First-principles data

compound  symmetry  system  theory  remark  result  lab value
GaAl3N4  Cm  -1.5% biaxial strain in the (001) plane, other dimensions held  HSE06 hybrid DFT  -  calculated energy band gap 5.16 eV  GaAl3N4 (alloy, P63mc): band gap 5.2 eV (film, doped, 295 K, photoluminescence)
In2Al3As5  I-4m2  -  OFR2  -  V/N 24.7 A^3/atom  -
MnAl2Te4  I-42m  -  HSE06 hybrid DFT  -  length of lattice vector a 5.957 Å; c-axis lattice parameter 12.66 Å; theoretical density 4.576 g/cm³; average nearest-neighbor distance 2.658 Å; smallest first-neighbour distance of tellurium 2.642 Å; distance from Te to its farthest first-shell neighbor 2.756 Å  -
MgYCu2  Fm-3m  -  r2SCAN meta-GGA  without LO-TO splitting  highest-frequency Γ mode without LO–TO splitting 238 cm-1  -
WPtAu  I4mm  -  GGA-PBEsol  -  V/N 15.7 A^3/atom  -
TaMoSi2C4  P3m1  at 4 GPa  r2SCAN+SOC  -  near-Fermi-level density of states (DOS, window half-width ≈ 0.2 eV) 0.391 states/eV per atom  -
AgGaSSe  C2/m  -  rVV10  -  near-Fermi-level density of states (DOS, window half-width ≈ 0.2 eV) 0.656 states/eV per atom; VRH shear modulus G 6.62 GPa; Hill-averaged Young's modulus 18.31 GPa; polycrystalline Poisson's ratio ν (Hill average) 0.383  -
PtNi3O6  R3  -  r2SCAN meta-GGA  -  magnetic moment 0.00 μB per atom  -
Ba3HfZrTiO9  P3m1  -  MACE-MPA-0 (machine-learned potential)  -  ΔE_f -3.37 eV/atom  -
CaSb2S3O  Cm  -  DD-r2SCANH  -  calculated lowest direct band-gap energy E_dir 2.572 eV  -
Rb2InH5  I4mm  -  HISS  -  calculated energy band gap 2.86 eV  -
ScInN2  Pmm2  -  r2SCAN meta-GGA  doubtful  hole eff. mass (directional harmonic avg.) 0.821 m_0  -
Cs2MgSnTe4  I-42m  -  rMS-RPBEl  -  calculated lowest direct band-gap energy E_dir 1.795 eV  -
CrGa2S4  P-3m1  +1.5% biaxial strain in the (0001) plane  HSE06 hybrid DFT  -  maximum site-projected spin moment 3.694 μB  -
Sc4GeSe2Te  P2/m  -  HSE06 hybrid DFT  -  calculated energy band gap 0.00 eV  -
IrCu2Ga  P4/mmm  -  HSE06 hybrid DFT  -  bulk elastic modulus 187 GPa  -